Calculated properties

With DFT (r2SCAN), we obtain for tetragonal MgLaCu in P4/nmm a V/N of 24 A^3/atom.
With hybrid DFT (HSE06), we obtain for orthorhombic ZrNb3C4 in Cmmm a V/N of 11 A^3/atom.
With rVV10, we obtain for monoclinic NiC2N2SeS in Cm (under uniaxial strain of -1.5% in the [010] direction) a V/N of 17 A^3/atom.
With PET-OMat-S (machine-learned potential), we obtain for cubic RbTcF6 in Fm-3m (biaxially strained by +3% in the (110) plane) a V/N of 27 A^3/atom.
Calculations on hexagonal SnGeN2 in P63/mmc with DFT (LDA) yield a V/N of 13 A^3/atom.
With MACE-MPA-0 (machine-learned potential), we obtain for rhombohedral Ca2PtGaO6 in R-3 (8 GPa) a V/N of 11 A^3/atom.
With PET-OMAD-S (machine-learned potential), we obtain for laurite (ruthenium disulfide) (3 GPa) a V/N of 14 A^3/atom. When RuS2 (Pa-3) at ambient pressure is measured, the volume is 14.72 Å³/atom (diffraction).
Calculations on monoclinic Ba2AgAuSb2 in Pc (under uniaxial strain of -0.5% in the [100] direction) with DFT (PBEsol) yield a V/N of 30 A^3/atom.
With hybrid DFT (HSE06), we obtain for tetragonal GdCuOSe in P4/nmm (under uniaxial strain of +1.5% in the [100] direction) a V/N of 17 A^3/atom.
Calculations on AuCd-type NbPt with DFT (LDA) yield a V/N of 16 A^3/atom.
Calculations on MgIr2Ga in P4/mmm (+1.5% biaxial strain in the (100) plane) with r2SCAN+rVV10 yield a V/N of 14 A^3/atom.
Calculations on cubic titanium aluminide in Fd-3m with hybrid DFT (HSE06) (remark: doubtful) yield a V/N of 16 A^3/atom.
With SCAN+rVV10, we obtain for Cu2ZnGeTe4 in I-4 a V/N of 26 A^3/atom.
Calculations on Cu3AuI4 in P-43m with DFT (r2SCAN) yield a V/N of 29 A^3/atom.
Calculations on tetragonal ScCu2Ga in P4/mmm with hybrid DFT (HSE06) yield a V/N of 16 A^3/atom. In the lab, ScCu2Ga (Fm-3m) shows a volume of 14.59 Å³/atom (diffraction).
Calculations on orthorhombic InGaAl2P4 in Amm2 with DFT (r2SCAN) yield a V/N of 22 A^3/atom.
Calculations on tetragonal YInOSe2 in P4/nmm with DFT (LDA) yield a V/N of 20 A^3/atom.
With MACE-MPA-0 (machine-learned potential), we obtain for Cd2SnSiBi4 in I-42m a V/N of 37 A^3/atom.
Calculations on monoclinic CoAsO4 in C2/m (6 GPa) with HSE06+D3(BJ) yield a V/N of 9 A^3/atom.
With DFT (PBEsol), we obtain for Sn7Si in I-42m a V/N of 26 A^3/atom.
Calculations on layered LiMoO2 in R-3m (2 GPa) with DFT (PBEsol) yield a V/N of 9 A^3/atom.
Calculations on tetragonal YZrGe in P4/nmm with vdW-DF3-opt2 yield a V/N of 23 A^3/atom.
Calculations on tetragonal RuNi2Ga3 in P4/mmm with DFT (PBEsol) yield a V/N of 12 A^3/atom.
With SevenNet-0 (machine-learned potential), we obtain for monoclinic Hf3TiO8 in C2/m (biaxially strained by -1.6% in the (001) plane) a V/N of 12 A^3/atom.